First-principles data

Q: What does LDA give for the neutral rubidium self-interstitial (Rb_i) in AlCl6Cs2Rb in Fm-3m, cubic (30-atom host supercell)?
A: The calculated largest gap near EF is 3.427 eV and the calculated HOMO-LUMO gap is 0.000 eV.

Experiment gives undoped O6Ta2Zn (Pbcn) a band gap of 4.36 eV.
Q: What does rVV10 give for substitutional rhenium on the tantalum site (Re_Ta) in trirutile O6Ta2Zn (substituted fraction x = 1/8)?
A: The calculated largest gap near EF is 1.353 eV and the calculated HOMO-LUMO gap is 0.000 eV.

When undoped O2Pb (β, P42/mnm) is measured, the optical gap is 1.7 eV.
Task: estimate the HISS result for substitutional platinum on the lead site (Pt_Pb) in alpha-O2Pb (substituted fraction x = 1/8).
Answer: calculated largest gap near EF 1.272 eV and calculated HOMO-LUMO gap 1.272 eV

Task: estimate the r2SCAN+D3(BJ)-ATM result for Cd3Mg2Te6Zn in Cm, monoclinic.
Answer: calculated largest gap near EF 1.766 eV and calculated HOMO-LUMO gap 1.766 eV

Experimentally, undoped O3SnSr (orthorhombic, Pnma) has an optical gap of 3.88 eV (powder, UV-Vis reflectance).
Q: What does SOGGA give for substitutional silicon on the tin site (Si_Sn) in O3SnSr in Cmcm, orthorhombic (substituted fraction x = 1/6)?
A: The calculated largest gap near EF is 2.086 eV and the calculated HOMO-LUMO gap is 2.086 eV.

In experiments on undoped GaLaO3 (Pnma), the band gap is 4.4 eV.
Q: What does HSE06 give for substitutional titanium on the gallium site (Ti_Ga) in rhombohedral GaLaO3 (Ti doping level: 12.5%)?
A: The calculated largest gap near EF is 3.130 eV, the calculated HOMO-LUMO gap is 2.647 eV, the M_tot per cell is 1 μB and the maximum local spin moment is 0.725 μB.

Task: estimate the HSE03 result for substitutional indium on the silver site (In_Ag) in AgCNO in R-3, rhombohedral (In doping level: 8.33%).
Answer: calculated largest gap near EF 3.560 eV and calculated HOMO-LUMO gap 3.560 eV

Q: What does PBE0-1/3 give for Ba2Cu2HfS5 in C2/m, monoclinic?
A: The calculated largest gap near EF is 2.267 eV and the calculated HOMO-LUMO gap is 2.267 eV.

Q: What does r2SCAN+D3(BJ) give for a neutral mercury vacancy (V_Hg) (site 1 of 2) in Cd3Hg3Se8Zn2 in Cmm2, orthorhombic (32-atom host supercell)?
A: The calculated largest gap near EF is 0.694 eV and the calculated HOMO-LUMO gap is 0.000 eV.

Task: estimate the GW (G0W0 from r2SCAN) result for substitutional chlorine on the bromine site (Cl_Br) in Br2Li5N in Immm, orthorhombic (substituted fraction x = 1/8).
Answer: calculated largest gap near EF 3.847 eV and calculated HOMO-LUMO gap 3.847 eV

Task: estimate the B3PW91 result for a neutral Al-on-Ga antisite (site 6 of 7) in Ga7AlN6P2 in Cm (32-atom cell).
Answer: calculated largest gap near EF 1.210 eV and calculated HOMO-LUMO gap 1.210 eV

Task: estimate the HSE06 result for a neutral phosphorus vacancy (V_P) in NOP in I212121, orthorhombic (48-atom host supercell).
Answer: calculated largest gap near EF 1.947 eV, calculated HOMO-LUMO gap 1.050 eV, M_tot per cell 1 μB and maximum local spin moment 0.322 μB

Task: estimate the r2SCAN result for the neutral phosphorus self-interstitial (P_i) in Al3As3In2P2 in C2, monoclinic (30-atom host supercell) (remark: doubtful).
Answer: calculated largest gap near EF 0.639 eV

Task: estimate the HISS result for Al2InN2P in Cm, monoclinic.
Answer: calculated largest gap near EF 1.494 eV and calculated HOMO-LUMO gap 1.494 eV

When undoped N4Si3 (amorphous) is measured, the band gap is 5.0 eV (approximate value).
Q: What does HSE06 give for substitutional palladium on the silicon site (Pd_Si) in β-N4Si3 (substituted fraction x = 1/18)?
A: The calculated largest gap near EF is 2.866 eV, the calculated HOMO-LUMO gap is 1.529 eV, the M_tot per cell is 2 μB and the maximum local spin moment is 0.709 μB.

Task: estimate the HISS result for substitutional arsenic on the phosphorus site (As_P) in CaO8P2Sn in C2/m, monoclinic (substituted fraction x = 1/6).
Answer: calculated largest gap near EF 6.371 eV and calculated HOMO-LUMO gap 6.371 eV

Q: What does HSE06 give for substitutional tungsten on the silicon site (W_Si) in wurtzite-stannite Cu2MgSe4Si (W doping level: 12.5%)?
A: The calculated largest gap near EF is 1.570 eV, the calculated HOMO-LUMO gap is 1.570 eV, the M_tot per cell is 2 μB and the maximum local spin moment is 1.299 μB.

Task: estimate the PBEsol result for Y substituting for Ca in Ca2Al2O5 in Ima2 (1 in 8).
Answer: calculated largest gap near EF 2.752 eV and calculated HOMO-LUMO gap 0.220 eV

Task: estimate the LDA result for Cd2Al7GeAs8S2 in R3m (middle pair) (remark: doubtful: a label or description may not fit the structure that was computed).
Answer: calculated largest gap near EF 0.645 eV

Q: What does HSE06 give for substitutional chlorine on the oxygen site (Cl_O) (6-fold site) in BaMgO8Si2Sr2 in P-3m1, trigonal (substituted fraction x = 1/24)?
A: The calculated largest gap near EF is 3.278 eV, the calculated HOMO-LUMO gap is 2.401 eV, the M_tot per cell is 1 μB and the maximum local spin moment is 0.082 μB.

Task: estimate the CAM-B3LYP result for substitutional sulfur on the tellurium site (S_Te) (site 2 of 2) in Cd2Hg2SeTe3 in Amm2, orthorhombic (substituted fraction x = 1/12).
Answer: calculated largest gap near EF 2.712 eV and calculated HOMO-LUMO gap 2.712 eV

Experiment gives undoped F4LiY (scheelite, I41/a) a band gap of 10.3 eV (single crystal).
Q: What does GW (G0W0 from r2SCAN) give for a neutral yttrium vacancy (V_Y) in F4LiY in I41/a, tetragonal (24-atom host supercell) (remark: doubtful: the cell, or its vacuum, may be too small for this result)?
A: The calculated largest gap near EF is 5.722 eV and the calculated HOMO-LUMO gap is 5.722 eV.

Task: estimate the PBE0 result for InAl5PAs5 in P1.
Answer: calculated largest gap near EF 2.833 eV and calculated HOMO-LUMO gap 2.833 eV

Task: estimate the HSE06 result for a neutral yttrium vacancy (V_Y) (site 2 of 3) in InN6Sc2Y3 in P4mm, tetragonal (48-atom host supercell).
Answer: calculated largest gap near EF 1.023 eV, calculated HOMO-LUMO gap 0.000 eV and maximum local spin moment 0.101 μB